DFT results

Formula & Space group & System & experiment & Theory & Remark & Result \\
\hline
xenotime TmPO$_4$ & - & - & volume 11.62 Å³/atom (diffraction) & GGA-PBEsol & - & volume per atom 11.4 A^3/atom \\
C15 Cr$_2$Nb & - & - & - & r²SCAN+D3 & - & spin magnetic moment of Nb 0.00 Bohr magnetons; spin magnetic moment of Cr 0.00 Bohr magnetons \\
BaNd2CuO5 & P4/mbm & - & - & r²SCANh & 4f moments left out & net magnetization 0.11 Bohr magnetons per atom \\
rhombohedral RbClO$_3$ & No. 160 & - & formation enthalpy -402.9 kJ/mol (298.15 K, National Bureau of Standards evaluation of thermochemical measurements) & revPBE & it relaxed far from the starting structure & ΔE$_f$ -0.60 eV/atom \\
pyrite-type MnSe$_2$ & - & - & MnSe2 (P-3m1): saturation moment per atom 1.3 μB (monolayer, film, approximate, MBE-grown on GaSe-seeded GaAs) & r²SCAN+D4 & in its own antiferromagnetic order & net magnetization 0.00 Bohr magnetons per atom \\
tetragonal VCeO$_4$ & No. 141 & - & - & rev-vdW-DF2 & - & C$_{33}$ 283 GPa; C$_{44}$ 39.4 GPa; C$_{66}$ 10.9 GPa \\
monoclinic Hg$_3$Tl$_2$Se$_4$ & No. 15 & - & optical gap 1.57 eV (at an unstated temperature) & PBE0 & - & theoretical E$_g$^dir 2.90 eV \\
rock-salt TmAs & - & - & a = 5.711 Å (NaCl type) & r²SCAN & - & a-axis length 5.716 Å \\
L21 TiRu$_2$Ge & - & - & a = 6.034 Å (polycrystal, 300 K, powder X-ray diffraction) & rev-vdW-DF2 & - & a-axis length 6.049 Å \\
Bi2ZnB2O7 & Pba2 & - & - & r²SCAN+D4 & - & ΔE$_f$ -1.98 eV/atom \\
tetragonal ZnNa$_2$Ge$_2$Se$_6$ & No. 140 & - & - & vdW-DF3-opt2 & - & ΔE$_f$ -0.59 eV/atom \\
B1 RbBr & - & on the r2SCAN+rVV10 structure & refractive index 1.55 (rocksalt, single crystal) & GGA-PBEsol & on the structure from r²SCAN+rVV10, of the electrons alone, at long wavelengths & n 1.61; birefringence magnitude 0.000 \\
Sb5O7I & P21/c & - & - & vdW-DF-cx & - & ΔE$_f$ -1.25 eV/atom \\
hcp Dy & P63/mmc & - & ordered moment 9.5 μB (hexagonal, for Dy, neutron diffraction) & BEEF-vdW & 4f moments left out & spin magnetic moment of Dy 0.00 Bohr magnetons \\
B1 NaI & - & - & formation enthalpy -290 kJ/mol, or -1.5 eV/atom (cubic, 298 K) & r²SCAN-L & - & ΔE$_f$ -1.43 eV/atom \\
Mn2SiO4 & Pnma & - & volume 11.61 Å³/atom (diffraction) & PBE+U & - & volume per atom 12.1 A^3/atom \\
B2 MgLa & No. 221 & - & formation enthalpy -24.3 kJ/mol (298 K) & BLYP & - & ΔE$_f$ -0.13 eV/atom \\
marcasite-type OsP$_2$ & - & on the r2SCAN structure & band gap 1.2 eV (powder, 300 K, optical reflectance) & HISS & - & theoretical E$_{gap}$ 1.70 eV \\
orthorhombic CdHgSBr & No. 65 & - & - & r²SCANh & - & a-axis length 9.666 Å; cell parameter along the b axis 16.758 Å; lattice constant c 5.476 Å \\
zinc-blende CuCl & F-43m & - & C44 13.6 GPa (single crystal, 300 K) & rVV10 & - & C$_{33}$ 58.6 GPa; C$_{44}$ 9.8 GPa; C$_{66}$ 9.8 GPa \\
tetragonal PbTl$_4$Te$_3$ & No. 140 & - & a = 8.856 Å (tetragonal) & MS2 & - & a-axis length 8.771 Å; lattice constant c 13.032 Å \\
forsterite (Mg2SiO4) & Pnma & - & volume 10.37 Å³/atom (298 K, diffraction) & GGA-PBEsol & - & volume per atom 10.4 A^3/atom \\
perovskite TiYO$_3$ & No. 62 & - & ordered moment 0.753 μB (for Ti, the component along the 7.6 Å axis, at 2 K, by neutron diffraction, on a powder) & PBE0 & - & spin magnetic moment of Ti 0.67 Bohr magnetons \\
orthorhombic Fe$_2$MgO$_4$ & No. 74 & - & - & r²SCAN+D4 & the highest of several in any direction; with HSE06's ε∞ & ω$_{LO}$(Γ) 748 cm-1 \\
CsIO3 & R3m & on the r2SCAN structure & band gap 4.2 eV (powder) & r²SCANh & - & theoretical E$_{gap}$ 4.20 eV \\
Ca3ZrSi2O9 & P21/c & - & refractive index 1.67 (baghdadite, single crystal, at 589 nm, greatest principal value, natural, about 11% Ti on Zr site) & r²SCANh & of the electrons alone, at long wavelengths & n 1.74; birefringence magnitude 0.0266 \\
EuIr2Si2 & I4/mmm & - & - & PBE+D3 & - & ΔE$_f$ -1.02 eV/atom \\
trigonal ZrRb$_2$F$_6$ & No. 164 & - & - & r²SCAN & - & energy required to separate the solid into free neutral atoms 5.06 eV/atom \\
tetragonal NdTe$_2$ & No. 129 & - & - & LDA & - & ΔE$_f$ -1.30 eV/atom \\
AgNbO3 & Pbcm & - & volume 12.15 Å³/atom (292 K, diffraction) & HSEsol & - & volume per atom 11.8 A^3/atom \\
calcite-type VBO$_3$ & - & - & - & GGA-PBEsol & - & ΔE$_f$ -2.36 eV/atom \\
cubic OsSe$_2$ & No. 205 & - & volume 17.52 Å³/atom (diffraction) & HSEsol & - & volume per atom 17.1 A^3/atom \\